First-principles data

| Compound | Space group | System | Method | Remark | Result | measured |
|---|---|---|---|---|---|---|
| HfTaTi2Si4 | Pmm2 | - | MACE-MPA-0 (machine-learned potential) | without LO-TO splitting | highest-frequency Γ mode without LO–TO splitting 371 cm^-1 | - |
| A15 V3Ge | - | - | rSCAN | - | density of states within about 0.2 eV of the Fermi energy 1.326 states/eV per atom | - |
| GeSi3O8 | P3 | at 3 GPa | r²SCAN+D3(BJ) | - | volume per atom 14.9 A^3/atom | - |
| CsTlBr3 | No. 225 | - | revPBE | - | computed electronic band gap 0.00 eV | - |
| Cr3MnSe4 | No. 10 | - | GGA-PBEsol | not the ground state | density of states within about 0.2 eV of the Fermi energy 0.597 states/eV per atom; spin polarization P close to the Fermi level 19.90 %; maximum local spin moment 3.708 μ_B | - |
| ST12 germanium | - | - | GGA-PBE | - | volume per atom 21.6 A^3/atom | volume = 20.45 Å³/atom (diffraction) |
| Zn3Se2Te | No. 156 | - | PET-MAD-S 1.6 (machine-learned potential) | - | elastic modulus C44 23.33 GPa | - |
| Ta2V2CN3 | P-6m2 | - | PET-OMAD-S (machine-learned potential) | - | lowest optical-branch frequency at the BZ center (negative for an imaginary mode) 110.8 cm^-1 | - |
| ordered NbAs0.5P0.5 | No. 44 | - | LDA | - | a-axis length 3.335 Å; unit-cell edge length b 3.377 Å; unit cell dimension c 11.38 Å; density ρ 7.560 g cm⁻³; mean nearest-neighbor separation 2.526 Å; shortest P nearest-neighbour distance 2.501 Å | - |
| WMoCSi | No. 156 | +1% biaxial strain in the (0001) plane | GGA-PBEsol | - | a-axis length 2.991 Å; unit cell dimension c 6.466 Å; density ρ 10.60 g cm⁻³; mean nearest-neighbor separation 2.285 Å; shortest Mo nearest-neighbour distance 2.220 Å; longest Mo–neighbour distance in the first coordination sphere 2.220 Å | - |
| Al2InBi3 | No. 191 | - | GGA-PBEsol | - | formation energy 0.17 eV/atom | - |
| Zn3Al2S6 | No. 146 | - | GGA-PBEsol | - | electron effective mass m* 0.22 m_0 | - |
| ordered PdSi0.25Ge0.75 | No. 107 | -2.4% uniaxial strain along [100] | WC | - | volume per atom 15.1 A^3/atom | - |
| WFePtNi | No. 99 | - | GGA-PBEsol | - | density of states within about 0.2 eV of the Fermi energy 0.827 states/eV per atom; avg. Fermi velocity v_F 3.218 10⁵ m/s; spin polarization P close to the Fermi level -36.37 %; maximum local spin moment 2.800 μ_B | - |
| IrCu | No. 65 | - | LDA | - | density of states within about 0.2 eV of the Fermi energy 1.020 states/eV per atom; avg. Fermi velocity v_F 4.104 10⁵ m/s | - |
| PtNiGeSi | No. 11 | - | RPBE | - | computed electronic band gap 0.00 eV | - |
| ScInGa2O6 | No. 146 | -1.5% biaxial strain in the (0001) plane | r²SCAN | - | electron effective mass m* 0.31 m_0 | - |
| zinc gallium selenide | No. 82 | on the lattice of CdGa2Se4 | PW91 | - | computed electronic band gap 1.21 eV | unstrained ZnGa2Se4 (defect chalcopyrite, I-4): band gap = 2.2 eV (298 K, approximate) |
| ZrTaGe2 | No. 25 | - | GGA-PBEsol | - | formation energy -0.36 eV/atom | - |
| 3C-SiC | F-43m | +3% biaxial strain in the (111) plane | GFN1-xTB (tight binding) | - | ΔE vs. the undeformed cell 29.43 meV/atom; average in-plane stress (tensile positive) 13.26 GPa | - |
| GdGa3O6 | No. 8 | - | rSCAN | - | hole conductivity effective mass (directional harmonic mean) 1.504 m_0; maximum local spin moment 6.746 μ_B | - |
| Ta3Nb3CN5 | Cm | -1.6% biaxial strain in the (001) plane | GGA-PBEsol | - | volume per atom 10.3 A^3/atom | - |
| Ir2NiCuAl4 | Cmmm | - | SevenNet-0 (machine-learned potential) | doubtful: it relaxed to a cell whose proportions differ from the given one's by over 8% | volume per atom 13.3 A^3/atom | - |
| Rb2Mn3ZrF12 | R-3m | - | PBE+U | - | computed gap between occupied and unoccupied bands at the sampled k-points (may overestimate the band gap, reported as 0 below 0.1 eV) 2.84 eV | - |
| Li3SrScTe4 | No. 215 | - | GGA-PBE | - | formation energy -0.99 eV/atom | - |
| CuBiOTe | No. 129 | +0.5% biaxial strain in the (001) plane | GGA-PBE | - | volume per atom 20.2 A^3/atom | - |
| ScTe2Sb3Se | No. 160 | -2% biaxial strain in the (10-10) plane | GGA-PBE | doubtful | density of states within about 0.2 eV of the Fermi energy 0.180 states/eV per atom | - |
| Pb2NbTiO6 | No. 25 | - | r²SCAN | doubtful: it includes the strain energy of another functional's geometry | formation energy -2.42 eV/atom | - |
| SrI2 | Fm-3m | +3% biaxial strain in the (001) plane, other dimensions held | r²SCAN | doubtful | electron effective mass m* 0.54 m_0 | - |
| GeScSb3S7 | P3m1 | -3% uniaxial strain along [0001], other dimensions held | GGA-PBEsol | - | computed E_g (direct) 0.471 eV | - |
| vacancy-ordered double perovskite Cs2WCl6 | Fm-3m | - | PET-MAD-S 1.6 (machine-learned potential) | - | bulk elastic modulus 13 GPa | - |
| CeO | Fm-3m | - | revPBE | doubtful | density of states within about 0.2 eV of the Fermi energy 3.096 states/eV per atom | - |